First-principles data

| formula | symmetry | method | volume [Å³/atom] | measured |
|---|---|---|---|---|
| Ga2Te3 | Cc | GGA-PBE | 32.9 | - |
| Sc₂TaNbO₈ | P2 | GGA-PBE | 11.9 | - |
| HfTi3NbN5 | Imm2 | GGA-PBEsol | 10.0 | - |
| ordered Sn₀.₁₂₅Si₀.₃₇₅Ge₀.₅ | Fmm2 | r²SCAN | 23.0 | - |
| rock-salt HfN | Fm-3m | r²SCAN | 11.5 | volume 11.53 Å³/atom (diffraction) |
| KTiSn2O6 | Amm2 | LDA | 18.7 | - |
| CoP | Pnma | vdW-DF2 | 12.8 | volume 11.66 Å³/atom (diffraction) |
| alpha-quartz SiO₂ | P3₁21 | AM05 | 12.3 | volume 12.58 Å³/atom (diffraction) |
| SnSeS | Imma | PET-MAD-S 1.6 (machine-learned potential) | 25.3 | - |
| HfTiO4 | C2/m | GGA-PBE | 13.5 | - |
| Ni2B | I4/mcm | SevenNet-0 (machine-learned potential) | 8.8 | volume 8.82 Å³/atom (diffraction) |
| PdSn4 | Ccce | PET-OMat-S (machine-learned potential) | 24.9 | volume 23.55 Å³/atom (diffraction) |
| Fe3NiSi2 | Amm2 | GGA-PBEsol | 10.6 | - |
| Bi₂Te₂Se | R-3m | PBE+D3(BJ) | 31.7 | - |
| AgInSn | P3m1 | GGA-PBEsol | 22.6 | - |
| Cs₂MgZnF₆ | Fm-3m | PET-MAD-S 1.6 (machine-learned potential) | 14.8 | - |
| NiPtGeSi | Pm | GGA-PBE | 14.7 | - |
| Cd₆S₅Se | P1 | PET-MAD-S 1.6 (machine-learned potential) | 25.9 | - |
| In₄Se₃ | Pnnm | PET-OMat-S+D3(BJ) (machine-learned potential) | 27.5 | - |
| zinc-blende Si₀.₅Ge₀.₅ | F-43m | BLYP | 23.4 | - |
| NaScSTe | R3m | GGA-PBE | 24.5 | - |
| SnGe | F-43m | GFN1-xTB (tight binding) | 28.3 | - |
| Nb₂VSnO₈ | Imm2 | SevenNet-0 (machine-learned potential) | 12.2 | - |
| In₃Al₃P₃SbAs₂ | Pm | GGA-PBE | 25.7 | - |
| H4NiPdS2O10 | P-1 | MACE-MPA-0 (machine-learned potential) | 11.1 | - |
| MgHfTiO5 | Amm2 | GGA-PBEsol | 12.2 | - |
| Li2RhGa | F-43m | PET-OMat-S (machine-learned potential) | 13.5 | volume 13.72 Å³/atom (diffraction) |
| ZnSn₃O₄ | I4mm | PBE+D3(BJ) | 17.1 | - |
| Pt₁₂Pd₂Au | C2/m | SevenNet-l3i5 (machine-learned potential) | 15.8 | - |
| KTl₂Bi₃S₆ | C2/m | r²SCAN | 27.3 | - |
| ordered Ge₀.₅Si₀.₅O₂ | Cmmm | MACE-MPA-0 (machine-learned potential) | 8.9 | - |
| MnBi | P6₃/mmc | WC | 22.5 | volume 24.50 Å³/atom (diffraction) |